Calculations on ScGa2AlN4 in P-42m (at 8 GPa) with DFT-HSE06 yield a calculated band gap of 4.2 eV.
Calculations on HfLi2MoO6 in C2, No. 5 ((010) biaxial strain, ε_∥ = -2.4%, ε_⊥ = 0) with PBE0@PBE yield a calculated band gap of 5.1 eV.
Calculations on KAlMo2O8 in P-3m1 (at 1.5 GPa) with DFT-r2SCAN yield a calculated band gap of 4.4 eV.
With DFT-HSE06, we obtain for ordered Si0.125Ge0.875 in P-43m, No. 215 a calculated band gap of 0.7 eV.
With DFT-PBE, we obtain for ordered In0.75Ga0.25P in Cm, No. 8 ((001) in-plane biaxial strain of +1.5%) a calculated band gap of 0.4 eV. Measurements on In0.75Ga0.25P (P63mc) find a band gap of 1.6 eV (nanostructure, 10 K, photoluminescence assigned to band-to-band emission).
With WC, we obtain for NbO6Pb2Zr in Fm-3m, No. 225 a calculated band gap of 0.0 eV.
Calculations on BaO6SnSrTi in F-43m, No. 216 with DFT-PBEsol yield a calculated band gap of 3.1 eV.
With PBE+D3, we obtain for AlGaIn2Se6 in R3, No. 146 a calculated band gap of 0.0 eV.
Calculations on a two-dimensional structure of Br6GeZn (lattice fixed to that of CdGeBr6) with HSE06@PBE yield a calculated band gap of 2.6 eV.
With rVV10, we obtain for trigonal Ge2Sb2Te5 ((0001) in-plane biaxial strain of -2.4%) a calculated band gap of 0.2 eV. As measured, unstrained Ge2Sb2Te5 (hexagonal, P-3m1) has an optical gap of 0.5 eV.
With DFT-PBEsol, we obtain for As3CsZn4 in P4/mmm, No. 123 a calculated band gap of 0.0 eV.
With GW (G0W0@LDA), we obtain for cubic perovskite O3PbSn a calculated band gap of 3.0 eV. Experimentally, O3PbSn (Fd-3m) has a band gap of 2.8 eV (powder, UV-vis diffuse reflectance).
With MS2, we obtain for ZrGeO4 in I-4m2 (-1.5% biaxial strain in the (110) plane) a calculated band gap of 3.4 eV.
With PBE+D3, we obtain for InLuO3 in Pnma, No. 62 a calculated band gap of 2.4 eV.
Calculations on a sheet of WMoS2Se2 (+0.8% uniaxial strain along a shortest lattice vector) with GFN1-xTB (tight binding) yield a calculated band gap of 1.7 eV.
Calculations on Li2CuGe in F-43m with PBE+D3 yield a calculated band gap of 0.0 eV.
With HSE06@PBE, we obtain for ordered In0.5Ga0.5P in Cm, No. 8 (pressurized to 2 GPa) a calculated band gap of 2.1 eV. Experimentally, In0.5Ga0.5P (phase not stated) at ambient pressure has a band gap of 1.8 eV.
With DFT-HSE06, we obtain for HgSSeZn in P3m1, No. 156 a calculated band gap of 0.8 eV.
Calculations on CsBa2AsBr2 in P-6m2 (+1.5% biaxial strain in the (0001) plane, other dimensions held) with DFT-HSE06 yield a calculated band gap of 1.5 eV.
Calculations on CuAl3 in Pm-3m with rSCAN yield a calculated band gap of 0.0 eV.
With DFT-PBEsol, we obtain for CoGeNiSi in Pm, No. 6 (ε_[001] = +1%, uniaxial) a calculated band gap of 0.0 eV.
Calculations on rock-salt MgS in Fm-3m with DFT-PBEsol yield a calculated band gap of 2.7 eV.
Calculations on a sheet of GaTe with LDA (VWN) yield a calculated band gap of 1.5 eV.
With HSEsol, we obtain for O2Sn in P3_121, No. 152 a calculated band gap of 3.3 eV. As measured, O2Sn (P42/mnm) has a band gap of 3.6 eV (n-type).
Calculations on CsCl-type AlRh (pressurized to 7.5 GPa) with DFT-PBEsol yield a calculated band gap of 0.0 eV.
Calculations on CaMgSi in Pnma, No. 62 (ε_[001] = +2.4%, uniaxial) with DFT-HSE06 (remark: doubtful: the step to a band edge, which was taken from another method's bands, may not hold here) yield a calculated band gap of 0.3 eV. Measurements on unstrained CaMgSi (Pnma) find a band gap of 0.26 eV (photoemission).
With GLLB-SC, we obtain for ordered SnS1.25Se0.75 in Cm, No. 8 a calculated band gap of 1.3 eV. When SnS1.25Se0.75 (alloy, P-3m1) is measured, the optical gap is 1.71 eV (300 K, piezoreflectance).
Calculations on MnFe3 in C2/m (+1.5% uniaxial strain along [100], other dimensions held) with TPSS yield a calculated band gap of 0.0 eV.
Calculations on ordered MoSe0.5Te1.5 in P3m1, No. 156 ((0001) in-plane biaxial strain of +0.5%) with GW (G0W0@PBE) yield a calculated band gap of 0.9 eV.
With DFT-r2SCAN, we obtain for O3TiZn in Pm-3m, No. 221 (pressurized to 8 GPa) a calculated band gap of 0.0 eV. Experimentally, O3TiZn (R-3) at ambient pressure has a band gap of 3.06 eV.
Calculations on a two-dimensional structure of O4WZn with DFT-HSE06 yield a calculated band gap of 5.1 eV.
With GW (G0W0@PBE), we obtain for CsCl-type RbBr in Pm-3m (on the lattice of CsBr) a calculated band gap of 6.2 eV. Experiment gives unstrained RbBr (rocksalt, Fm-3m) a band gap of 7.4 eV.